First-principles data

When Pb3ZrNb2O9 [Cm, No. 8] is calculated with PBEsol, the formation enthalpy is -2.20 eV atom⁻¹.
When Nb4Hf2C3 [C2/m, No. 12] is calculated with r2SCAN, the formation enthalpy is -0.66 eV atom⁻¹.
We ran PBEsol on MnCoB2 [Pmn21, No. 31] and found that its formation enthalpy is -0.46 eV atom⁻¹.
We ran r2SCAN on ordered Mg0.4Cd0.6O [Imm2, No. 44] and found that its formation enthalpy is -1.85 eV atom⁻¹.
We ran r2SCAN on TaWRh6 [P4/mmm] and found that its formation enthalpy is -0.44 eV atom⁻¹.
When hawleyite (cadmium(II) sulfide) is calculated with revPBE+D3(BJ) (remark: doubtful: it includes the strain energy of another functional's geometry), the formation enthalpy is -0.68 eV atom⁻¹. Experimentally, CdS (F-43m) has a formation enthalpy of -148 kJ/mol (give or take 0.022, at 298 K, by oxide melt solution calorimetry).
When HfZrPtP [P21/m, No. 11] is calculated with PW91, the formation enthalpy is -1.15 eV atom⁻¹.
We ran r2SCAN on B2 AuZn [Pm-3m, No. 221] and found that its formation enthalpy is -0.22 eV atom⁻¹. As measured, it has a formation enthalpy of -46.1 kJ/mol, or -0.239 eV/atom (298 K).
We ran PET-OMat-S (machine-learned potential) on Ni2TeCS2 [P21, No. 4] and found that its formation enthalpy is 0.19 eV atom⁻¹.
When AuMn2VO4 [Pmmm, No. 47] is calculated with LDA, the formation enthalpy is -1.22 eV atom⁻¹.
When NaS [Pm-3m] is calculated with PBEsol, the formation enthalpy is -0.50 eV atom⁻¹. Measurements on Na2S2 (P-62m) find a formation enthalpy of -397 kJ/mol (298 K).
When CuBi [R-3m, No. 166] is calculated with PBEsol, the formation enthalpy is 0.23 eV atom⁻¹.
When W4Cr2CN [P-3m1] is calculated with PW91 (remark: doubtful: it includes the strain energy of another functional's geometry), the formation enthalpy is 0.24 eV atom⁻¹.
When cubic perovskite KBiO3 [Pm-3m] is calculated with PBE, the formation enthalpy is -1.08 eV atom⁻¹.
We ran SevenNet-0 (machine-learned potential) on Hf3CoNiSi3 [Amm2, No. 38] and found that its formation enthalpy is -0.88 eV atom⁻¹.
We ran PBEsol on alpha-germanium(IV) nitride and found that its formation enthalpy is -0.16 eV atom⁻¹. Measurements on Ge3N4 (phase not stated) find a formation enthalpy of -15.1 kcal/mol (298 K).